First-principles data

Compound & Symmetry & System & experimental value & Functional & Remark & Result \\
\hline
zinc-blende GaSb & F-43m & (110) surface, 6.5 Å film & - & PBE & doubtful: it includes the strain energy of another functional's geometry & surface energy per unit area 0.49 J/m^2 \\
In₂SeS & No. 160 & - & - & optB88-vdW & doubtful: it includes the strain energy of another functional's geometry & heat of formation -0.60 eV per atom \\
LaOs2Si2 & I4/mmm & (100) surface, 8.4 Å film & - & r2SCAN & - & work function φ 4.25 eV \\
rocksalt lead telluride & No. 225 & Sb_{Te} defect, 1 out of 16 & undoped PbTe (rock salt, Fm-3m): band gap = 0.19 eV (4 K, earlier experiment) & r2SCAN & - & calculated widest DOS gap near the Fermi level E_F 0.866 eV; calculated electronic gap between occupied and empty levels 0.000 eV \\
ScTaGaAl(110) surface & No. 25 & thickness t = 7.1 Å & - & PBE & doubtful: it includes the strain energy of another functional's geometry & surface energy per unit area 1.40 J/m^2 \\
rocksalt magnesium sulfide & No. 225 & neutral Liᵢ defect, sulfur-rich, 32 atoms/cell & - & SCAN & doubtful & E_form 2.30 eV \\
MgCdZnO₃ & No. 8 & neutral Hᵢ defect, +1% biaxial strain in the (11-20) plane, 24-atom supercell & - & PBEsol & - & largest displacement magnitude among host-lattice atoms 0.224 Å \\
BeZn3S4 & P-43m & - & - & PBE & - & incompressibility 75 GPa \\